Simulation summary

At the optPBE-vdW level, ordered Sn<sub>0.125</sub>Ge<sub>0.25</sub>Si<sub>0.625</sub> in No. 160 shows an atomic volume of 23 A^3/atom.

At the DFT-r2SCAN level, Hg<sub>3</sub>S<sub>2</sub>Te in No. 186 shows an atomic volume of 29 A^3/atom.

At the DFT-PBEsol level, IrPS in P213 (+1.2% uniaxial strain along [001]) shows an atomic volume of 15 A^3/atom.

According to PET-MAD-S 1.6 (machine-learned potential), NiGe in P4/nmm (-3% biaxial strain in the (110) plane) has an atomic volume of 13 A^3/atom. In the lab, unstrained NiGe (Pnma) shows a volume of 13.40 Å³/atom (diffraction).

At the DFT-PBEsol level, Ag<sub>2</sub>LaLiP<sub>2</sub> in No. 164 shows a shear modulus (VRH average) of 37.42 GPa, a Young's modulus (Voigt–Reuss–Hill average) of 98.35 GPa, an elastic stiffness c11 of 185.1 GPa, an elastic stiffness c12 of 59.26 GPa, an elastic stiffness c13 of 43.69 GPa and an elastic stiffness c33 of 140.1 GPa.

At the r2SCAN+D3(BJ) level, ordered In<sub>0.25</sub>Al<sub>0.25</sub>Ga<sub>0.5</sub>Te<sub>0.25</sub>Se<sub>0.75</sub> in No. 8 (biaxial ε<sub>∥</sub> = +1.6%, (100) plane) (remark: without LO-TO splitting) shows a highest optical phonon frequency at Γ of 371 cm⁻¹.

According to PET-OMat-S (machine-learned potential), Al<sub>4</sub>Ga<sub>2</sub>N<sub>5</sub>P in No. 156 (+2.25% (11-20) biaxial strain, out-of-plane dimension fixed) has a strain energy E<sub>s</sub> of 13.82 meV atom⁻¹ and an average of the two in-plane principal stresses (tension taken as positive) of 7.624 GPa.

According to DFT (LDA), ZnEu in No. 123 has a net magnetic moment μ of 0.0 μB/atom.